Simulation summary

DFT (PBEsol) run on TiO2-II(010) surface (Pbcn, no. 60), film thickness 11.0 Å finished: computed electronic band gap = 2.6 eV [expt.: TiO2 (Pbcn): optical gap 3.18 eV (nanostructure, roughly, taken as an indirect gap, at an unstated temperature, by EELS and diffuse reflectance, on a nanocrystalline powder)]
DFT (PBEsol) run on TaNbAl6(010) surface (C2/m, no. 12), film thickness 9.6 Å finished: computed electronic band gap = 0.0 eV